DFT results

VCoNi₁₄ [Amm2] / DFT-r2SCAN / mean atomic volume 10.7 Å³/atom
CsTcF₈ [P4/nmm] / DFT-r2SCAN / mean atomic volume 15.7 Å³/atom
Ca₅NbN₅ [Cm] / DFT-r2SCAN / mean atomic volume 16.3 Å³/atom
Bi₃Ga₅O₁₂ [Ia-3d] / DFT-r2SCAN / mean atomic volume 12.3 Å³/atom
CsAgBiF₆ [P1] / DFT-r2SCAN / mean atomic volume 18.6 Å³/atom
C38-type manganese aluminum germanide / DFT-r2SCAN / mean atomic volume 14.8 Å³/atom [observed: volume = 15.15 Å³/atom (diffraction)]
Ti4Pt3Cu4 [Immm] / DFT-r2SCAN / mean atomic volume 14.1 Å³/atom
K2BeSnS4 [I-4] / r²SCAN+rVV10 / mean atomic volume 24.4 Å³/atom